Calculated properties

- trigonal Pd5Hg (space group #156), -0.5% biaxial strain in the (11-20) plane: optB88-vdW (remark: doubtful) density of states within about 0.4 eV of the Fermi level 1.196 states/eV per atom
- ScInO3 (space group Pm-3m): MACE-MPA-0 (machine-learned potential) bulk modulus 121 GPa
- orthorhombic PtPd5Si3 (space group #38), +2.25% uniaxial strain along [001]: PBE density of states within about 0.2 eV of the Fermi level 0.205 states/eV per atom, energy relative to the unstrained cell 1.902 meV/atom, uniaxial stress, positive in tension 1.871 GPa
- Sr2PtO2S2 (space group Imm2): PBE energy of formation -1.42 eV per atom
- tetragonal SrPbTi2O6 (space group #107), on the lattice of BaSrTi2O6: revPBE calculated band gap 2.02 eV [measured: Pb0.5Sr0.5TiO3 (alloy): optical gap 3.55 eV (film)]
- cubic SrNbO3 (space group #221), on the lattice of SrTiO3: PBEsol mean distance to the nearest neighbour 2.111 Å, mean distance from the Nb site to its 6 nearest neighbours 1.949 Å
- InGa3Te2Se2 (space group P3m1), at 4 GPa: PBE+D3(BJ) change in volume -9.674 %
- orthorhombic LaYTe6 (space group #38): optB88-vdW calculated band gap 0.00 eV
- Y4BiAsO4 (space group C2/m): PBEsol density of states within about 0.2 eV of the Fermi level 0.133 states/eV per atom
- WSSe, two-dimensional structure: r2SCAN mean distance to the nearest neighbour 2.449 Å, height between the outermost atoms 3.360 Å, lattice constant a 3.249 Å, lattice constant b 5.621 Å, mean distance from the W site to its 6 nearest neighbours 2.473 Å
- orthorhombic Mn3CoNi2P3 (space group #38): r2SCAN (remark: doubtful: it includes the strain energy of another functional's geometry) energy of formation -0.63 eV per atom
- monoclinic Y3Al4N7 (space group #12): mBJ hole mass (harmonic mean over directions) 0.705 m_e
- trigonal Zn6Se5Te (space group #156): PBEsol volume 23.3 Å³ per atom
- AgBiO2 (space group P63/mmc): LDA volume 17.9 Å³ per atom
- tetragonal Al2Cu (space group #139), at 6 GPa: SevenNet-l3i5 (machine-learned potential) volume 13.7 Å³ per atom [measured: Al2Cu (I4/mcm) at ambient pressure: volume 14.96 Å³/atom (diffraction)]
- monoclinic ordered In0.75Al0.25N (space group #6): PBEsol mean electron mass 0.07 electron masses
- trigonal CuCo2Ni (space group #156): PBEsol calculated band gap 0.00 eV
- CdAl2HfO6 (space group P-3m1), +1.5% biaxial strain in the (0001) plane: PBEsol volume 11.4 Å³ per atom
- monoclinic Au2CuSn3 (space group #12): PBE volume 22.3 Å³ per atom
- tetragonal ordered PbTe0.5S0.5 (space group #123): PBEsol volume 29.9 Å³ per atom
- orthorhombic Fe4Co3Ni (space group #65), +1.5% uniaxial strain along [010], other dimensions held: PBE mean distance to the nearest neighbour 2.470 Å, shortest distance from Ni to its first shell of neighbours 2.488 Å, longest distance from Ni to its first shell of neighbours 2.880 Å
- rhombohedral Li4NbCo3O8 (space group #166): PBEsol energy of formation -1.75 eV per atom
- trigonal FeMnNi (space group #156): PBEsol resistivity times mean free path, ρλ (in the basal plane) 4.293 10⁻¹⁶ Ω m², resistivity times mean free path, ρλ (along c) 14.86 10⁻¹⁶ Ω m²
- orthorhombic RuBi2 (space group #58): PBEsol elastic Debye temperature 254.3 K
- trigonal ordered Hg0.25Zn0.75S0.75Se0.25 (space group #156): PBEsol energy of formation -0.59 eV per atom
- W3Ti4MoSi8 (space group Pm), -0.8% biaxial strain in the (010) plane: SevenNet-l3i5 (machine-learned potential) energy relative to the unstrained cell 1.515 meV/atom, mean in-plane stress, positive in tension -2.148 GPa
- trigonal ordered Sc0.5Al0.5N (space group #164), +1.5% biaxial strain in the (0001) plane, other dimensions held: PET-OMAD-S (machine-learned potential) (remark: without LO-TO splitting) top optical phonon 712 cm⁻¹
- monoclinic MnZnTe2 (space group #8): PBEsol volume 28.4 Å³ per atom
- rhombohedral ordered K0.5Li0.5NbO3 (space group #155), at 8 GPa: HSE06@PBE calculated band gap 3.95 eV
- VSn2Se6 (space group P-3m1): rev-vdW-DF2 density of states within about 0.2 eV of the Fermi level 0.373 states/eV per atom, spin polarisation near the Fermi level 68.16 %, largest spin moment on one atom 1.406 μB
- wurtzite BeO (space group #186): PBEsol lowest optical phonon at the zone centre (negative if imaginary) 323.7 cm⁻¹
- cubic Pd2AuBi (space group #225): PET-OMAD-S (machine-learned potential) shear modulus (Hill average) 21.78 GPa, Young's modulus (Hill average) 62.10 GPa, elastic constant C11 149.2 GPa, elastic constant C12 134.9 GPa, elastic constant C44 43.99 GPa, Poisson's ratio (Hill average) 0.426